{"formula": "B1 InN", "case": "-1.5% biaxial strain in the (001) plane", "xc": "PBEsol", "remark": "without LO-TO splitting", "highest phonon wavenumber at q = 0 (without LO–TO splitting) [cm⁻¹]": 332, "observed": "InN (F-43m): highest zone-centre phonon = 457 cm⁻¹ (film, Raman scattering)"}
{"formula": "TaVN2", "sg": "P3m1", "xc": "r²SCAN", "lattice constant a [Å]": 3.533, "length of lattice vector c [Å]": 12.64, "mass density [g cm⁻³]": 9.474, "mean nearest-neighbour distance [Å]": 2.013}
{"formula": "hexagonal Sc₃Fe₂CoSn₃", "sg": "#189", "xc": "PBE", "E_form [eV per atom]": -0.35}
{"formula": "monoclinic Cd₂SnZnO₄", "sg": "#6", "case": "+2.4% biaxial strain in the (001) plane, other dimensions held", "xc": "r2SCAN+D3(BJ)", "remark": "doubtful", "E(ε) − E(0) [meV/atom]": 11.58}
{"formula": "wurtzite Si₀.₅Ge₀.₅", "case": "+1.2% biaxial strain in the (11-20) plane", "xc": "PET-OMAD-S (machine-learned potential)", "remark": "without LO-TO splitting", "highest phonon wavenumber at q = 0 (without LO–TO splitting) [cm⁻¹]": 394, "observed": "Si0.5Ge0.5 (diamond-type random alloy, Fd-3m): highest zone-centre phonon = 490 cm⁻¹ (film, 300 K, Raman scattering)"}
{"formula": "tetragonal ordered InSb₀.₅P₀.₅", "sg": "#115", "xc": "r2SCAN+D3(BJ)-ATM", "minimum optical phonon frequency ω_min at the Γ point (imaginary modes negative) [cm⁻¹]": 49.30}
{"formula": "trigonal ordered Ga₀.₂₅Al₀.₇₅N", "sg": "#156", "xc": "LAK", "volume [Å³ per atom]": 10.8}
{"formula": "rhombohedral Zn₃InScO₆", "sg": "#160", "xc": "PBE", "volume [Å³ per atom]": 12.9}
{"formula": "YIn4N5", "sg": "Immm", "xc": "MACE-MPA-0+D3(BJ) (machine-learned potential)", "minimum optical phonon frequency ω_min at the Γ point (imaginary modes negative) [cm⁻¹]": 91.25}
{"formula": "tetragonal Ru₂CoNiSi₈", "sg": "#99", "xc": "PET-OMat-S (machine-learned potential)", "volume [Å³ per atom]": 14.1}
{"formula": "B2 FeTi", "xc": "rSCAN", "remark": "doubtful: it includes the strain energy of another functional's geometry", "E_form [eV per atom]": -0.23, "observed": "formation enthalpy = -45 kJ/mol, or -0.233 eV per atom (at 298 K, by solution calorimetry)"}
{"formula": "fluorite-type PtGa2", "sg": "Fm-3m", "case": "+1.6% biaxial strain in the (001) plane, other dimensions held", "xc": "r²SCAN", "electronic density of states near the Fermi level (within about 0.2 eV) [states/eV per atom]": 0.371, "⟨v_F⟩ [10⁵ m/s]": 10.94, "E(ε) − E(0) [meV/atom]": 7.231, "half-trace of the in-plane stress tensor (compression negative) [GPa]": 4.083}
{"formula": "cubic As₂Os₂O₇", "sg": "#227", "xc": "r²SCAN", "volume [Å³ per atom]": 11.2}
{"formula": "cubic MoO₂", "sg": "#225", "xc": "LDA", "total magnetic moment per atom [μB/atom]": 0.66}
{"formula": "SnPbSSe", "case": "two-dimensional structure", "xc": "GLLB-SC", "harmonic mean of the directional hole effective masses [m_e]": 0.208}
{"formula": "rock salt HfC", "xc": "PBEsol", "remark": "without LO-TO splitting", "highest phonon wavenumber at q = 0 (without LO–TO splitting) [cm⁻¹]": 452}